Simulation summary

crystal & symmetry & system & theory & remark & result & lab value \\
\hline
Co$_3$NiAl$_4$ & P3m1, no. 156 & - & v2-sregTM & - & density of states within about 0.2 eV of the Fermi level 0.678 states/eV per atom; spin polarisation near the Fermi level -27.65 %; largest spin moment on one atom 1.603 μB & - \\
C$_4$H$_4$AlI$_3$N$_2$ & P$\bar{1}$, no. 2 & - & rVV10 & without LO-TO splitting & top optical phonon 3115 cm-1 & - \\
MnGa$_2$ & P4/mmm, no. 123 & - & SCAN & - & net moment 0.68 μB/atom & - \\
NbNi3 & P63/mmc & - & RPA@r2SCAN & - & energy of formation -0.26 eV/atom & NbNi3 (Pmmn): formation enthalpy -130 kJ/mol (give or take 0.049, by calorimetry) \\
Zr$_2$Ni$_4$GaSb & P$\bar{3}$m1, no. 164 & ε_[1$\bar{1}$00] = -1%, uniaxial & MACE-MPA-0 (machine-learned potential) & - & energy relative to the unstrained cell 0.906 meV/atom; uniaxial stress, positive in tension -1.904 GPa & - \\
NbNi & Pmma, no. 51 & ε_[001] = -1.2%, uniaxial & r²SCAN & - & longest distance from Ni to its first shell of neighbours 2.827 Å; mean transverse strain 0.436 % & - \\
CsIBr6 & P-1 & started as P1 & DD-r2SCANH & - & theoretical band gap 3.41 eV & - \\
Hf$_4$MoSe$_5$Te$_5$ & P3m1, no. 156 & - & r2SCAN+rVV10 & - & energy of formation -1.02 eV/atom & - \\
Ti$_2$CoCu & I4/mmm, no. 139 & - & r²SCAN & - & density of states within about 0.2 eV of the Fermi level 0.772 states/eV per atom; spin polarisation near the Fermi level -0.93 %; shear modulus (Hill average) 57.93 GPa; Young's modulus (Hill average) 152.0 GPa; elastic constant C11 181.8 GPa; elastic constant C12 100.5 GPa & - \\
Ni$_4$In$_3$Sn$_3$ & P3m1, no. 156 & - & BEEF-vdW & doubtful & density of states within about 0.2 eV of the Fermi level 0.430 states/eV per atom & - \\
MoFeIr2 & P4/mmm & - & r²SCAN & - & energy of formation -0.06 eV/atom & - \\
FeMnSe$_3$ & P2$_1$/m, no. 11 & - & mBEEF & - & net moment 1.00 μB/atom & - \\
Pt$_5$NiAs & P4/mmm, no. 123 & - & SOGGA11 & - & volume 15.5 Å³/atom & - \\
Al$_4$SiC$_4$ & P6$_3$mc, no. 186 & ε_[0001] = -2%, uniaxial & r2SCANh & - & theoretical smallest direct gap 2.712 eV & unstrained Al4SiC4 (hexagonal wurtzite-type Al4SiC4, P63mc): smallest direct gap 3.2 eV (phase modulated spectroscopic ellipsometry) \\
In$_2$Ga$_4$SeS$_5$ & Cm, no. 8 & - & r2SCAN+D3(BJ) & - & hole mass (harmonic mean over directions) 0.403 m_e & - \\
Ga6N2P3Sb & Pm & - & HSE06 & - & density of states within about 0.4 eV of the Fermi level 0.059 states/eV per atom & - \\
Fe$_2$Co$_4$AlIn & P4/nmm, no. 129 & - & PBEsol & - & density of states within about 0.4 eV of the Fermi level 0.561 states/eV per atom; spin polarisation near the Fermi level -21.84 %; largest spin moment on one atom 2.811 μB & - \\
Fe$_5$Ni$_6$Al & Immm, no. 71 & ε_[001] = -0.75%, uniaxial & PBEsol & - & net moment 1.28 μB/atom & - \\
InBiS$_2$ & R$\bar{3}$m, no. 166 & (0001)-plane biaxial strain: +2.4% & PBEsol & - & volume 26.1 Å³/atom & - \\
Ta2PdS6 & C2/m & +3% biaxial strain in the (100) plane & HSEsol & - & theoretical smallest direct gap 1.062 eV & - \\
PbAg$_2$S$_2$ & I4$_1$/amd, no. 141 & - & HSE06 & - & energy of formation -0.28 eV/atom & - \\
NiGaSe2 & Pmm2 & - & SOGGA & - & theoretical band gap 0.00 eV & - \\
Pt$_6$Ga$_8$Si & R$\bar{3}$, no. 148 & - & PET-MAD-S 1.6 (machine-learned potential) & - & lowest optical phonon at the zone centre (negative if imaginary) 58.26 cm⁻¹ & - \\
Zr$_6$FeIn$_5$ & Immm, no. 71 & - & PET-OMat-S (machine-learned potential) & without LO-TO splitting & top optical phonon 196 cm-1 & - \\